First-principles data

MoTa3N2 in P4mm, neutral missing nitrogen atom | r²SCAN | vacancy-induced Δμ_tot 0.00 μ_B
ZnPt7Sr2P3 in I-4m2 | r²SCAN | V/N 17.3 Å^3/atom
SnTi3 in Pm-3m | r²SCAN+rVV10 | largest site-resolved magnetic moment 1.05 μ_B | magnetic polarization J 0.63 T | Fermi-level spin polarization magnitude 53 % | E(lowest non-FM order) − E(FM) 12 meV per magnetic atom
Cu2Ni5V in I4/mmm | r²SCAN | theoretical band gap Eg 0.00 eV
Cu4RbSe3 in P4/mmm | r²SCAN | V/N 20.1 Å^3/atom
MoTaN in P4/nmm | r²SCAN+rVV10 | V/N 12.3 Å^3/atom [experiment: volume = 12.34 Å³/atom (diffraction)]
CaGe3Se4 in Pm | r²SCAN+rVV10 | V/N 24.1 Å^3/atom
ZrSrSe3 in Pnma | HSE | theoretical Eg^dir 0.76 eV